Calculated properties

At the PBEsol level, calcium zirconium tin oxide (Ca$_2$ZrSnO$_6$) in No. 6 shows a density of 4.688 g/cc, an average nearest-neighbour interatomic distance of 2.091 Å, a lattice parameter a of 4.088 Å, a b of 4.037 Å, a unit-cell parameter c of 8.292 Å and an angle between the a and c axes of the conventional cell of 91.52 degrees.

According to r²SCAN, iron aluminum silicide (Fe$_2$Al$_2$Si) in No. 164 has a density of 4.978 g/cc, an average nearest-neighbour interatomic distance of 2.371 Å, a lattice parameter a of 3.896 Å, a unit-cell parameter c of 4.917 Å and a mean distance between the iron site and the 11 closest atoms of 2.478 Å.

At the HSE06 level, Pb$_3$SeOI$_2$ in No. 8 shows a density of 6.470 g/cc, an average nearest-neighbour interatomic distance of 2.688 Å, a lattice parameter a of 14.36 Å, a b of 4.138 Å, a unit-cell parameter c of 8.460 Å and an angle between the a and c axes of the conventional cell of 97.75 degrees.

According to HSE06, zirconium platinum nickel germanide (Zr$_3$Pt$_2$NiGe$_3$) in No. 156 has a density of 9.367 g/cc, an average nearest-neighbour interatomic distance of 2.584 Å, a lattice parameter a of 4.284 Å, a unit-cell parameter c of 10.49 Å and a mean radius of the first coordination shell around the zirconium site of 2.741 Å.

According to r²SCAN, B$_4$SbAs$_3$ in No. 215 has a density of 5.470 g/cc, an average nearest-neighbour interatomic distance of 2.113 Å, a lattice parameter a of 4.909 Å and a mean distance between the antimony site and the 4 closest atoms of 2.209 Å.

At the r²SCAN level, Ca$_2$Sc$_3$GaB$_4$O$_{14}$ in No. 146 shows a density of 2.536 g/cc, an average nearest-neighbour interatomic distance of 1.578 Å, a lattice parameter a of 5.009 Å, a unit-cell parameter c of 49.91 Å and a mean distance between the scandium site and the 4 closest atoms of 1.989 Å.

According to r²SCAN, Heusler Co2MnGa in Fm-3m has a density of 8.791 g/cc, an average nearest-neighbour interatomic distance of 2.459 Å, a lattice parameter a of 5.680 Å and a d$_{min}$(Co–any atom) of 2.459 Å. Experimentally, it has a = 5.77 Å (L21 full Heusler, 300 K, powder XRD).

According to r²SCAN, rubidium silver ruthenium fluoride (Rb$_2$AgRuF$_6$) in No. 225 has a density of 4.932 g/cc, an average nearest-neighbour interatomic distance of 2.260 Å, a lattice parameter a of 8.729 Å and a mean distance between the silver site and the 6 closest atoms of 2.356 Å.

According to PBEsol, ruthenium germanide (Ru$_3$Ge) in No. 225 has a density of 11.39 g/cc, an average nearest-neighbour interatomic distance of 2.611 Å, a lattice parameter a of 6.030 Å and a mean distance between the ruthenium site and the 8 closest atoms of 2.611 Å.

According to PBEsol, sodium lithium nickel hydride (Na$_2$LiNiH$_6$) in No. 225 has a density of 2.234 g/cc, an average nearest-neighbour interatomic distance of 1.794 Å, a lattice parameter a of 7.046 Å and a mean distance between the nickel site and the 6 closest atoms of 1.570 Å.

At the r²SCAN level, MgSnO$_3$ (magnesium metastannate) in No. 127 shows a density of 5.374 g/cc, an average nearest-neighbour interatomic distance of 2.072 Å, a lattice parameter a of 5.491 Å, a unit-cell parameter c of 3.915 Å and a mean distance between the magnesium site and the 8 closest atoms of 2.534 Å.

According to r²SCAN, Mo2GaC in C2/m has a density of 8.517 g/cc, an average nearest-neighbour interatomic distance of 2.235 Å, a lattice parameter a of 13.52 Å, a b of 3.010 Å, a unit-cell parameter c of 5.287 Å and an angle between the a and c axes of the conventional cell of 97.39 degrees. When Mo2GaC (P63/mmc) is measured, the density is 8.79 g/cm³ (theoretical density from lattice parameters).

According to r²SCAN, barium palladium gold phosphide (Ba$_2$Pd$_4$AuP$_3$) in No. 115 has a density of 8.211 g/cc, an average nearest-neighbour interatomic distance of 2.660 Å, a lattice parameter a of 4.469 Å, a unit-cell parameter c of 10.03 Å and a mean radius of the first coordination shell around the phosphorus site of 2.543 Å.

According to PBEsol, Be$_2$Hg$_3$SSe$_4$ in No. 119 has a density of 7.014 g/cc, an average nearest-neighbour interatomic distance of 2.435 Å, a lattice parameter a of 3.920 Å, a unit-cell parameter c of 29.81 Å and a mean distance between the mercury site and the 4 closest atoms of 2.628 Å.

According to PBEsol, chromium iron germanide (Cr$_3$Fe$_3$Ge$_2$) in No. 155 has a density of 8.567 g/cc, an average nearest-neighbour interatomic distance of 2.306 Å, a lattice parameter a of 6.332 Å, a unit-cell parameter c of 7.850 Å and a mean distance between the iron site and the 14 closest atoms of 2.617 Å.

According to PBEsol, ScSe (scandium monoselenide) in No. 194 has a density of 5.185 g/cc, an average nearest-neighbour interatomic distance of 2.711 Å, a lattice parameter a of 3.726 Å, a unit-cell parameter c of 6.602 Å and a mean distance between the selenium site and the 6 closest atoms of 2.711 Å.